Simulation summary

compound	symmetry	case	experiment	functional	remark	result
ZrHfCN	No. 187	2/2 SL	-	MACE-MPA-0 (machine-learned potential)	-	shear modulus (Hill average) 134.1 GPa; Young's modulus (Hill average) 338.4 GPa; elastic constant C11 452.9 GPa; elastic constant C12 158.6 GPa; elastic constant C13 108.1 GPa; elastic constant C33 474.7 GPa
alpha-WSi2	-	-	volume 13.48 Å³/atom (diffraction)	PBEsol	-	volume 13.3 Å³ per atom
Ga2Al2P2AsSb	No. 81	2/2 SL	-	PET-OMat-S (machine-learned potential)	-	energy of formation -0.37 eV per atom
Ni2Pt2GeSi3	No. 6	-	-	PET-OMat-S (machine-learned potential)	-	energy of formation -0.52 eV per atom
InGaSbBi	No. 160	4/4 SL	-	HSE06	-	theoretical band gap 0.00 eV
HfSeTe	-	atomically thin sheet, bilayer, parallel stacking, Te over Se	-	PBE+D3(BJ)	-	density of states within about 0.2 eV of the Fermi level 0.214 states/eV per atom; binding energy of the two layers 0.288 J/m²
DyPtBi	F-43m	-	-	r2SCAN	-	net moment 1.63 μB per atom
NiCoPt2Fe2Mn2	No. 6	1/1 SL	-	LDA	doubtful: it includes the strain energy of another functional's geometry	energy of formation 0.18 eV per atom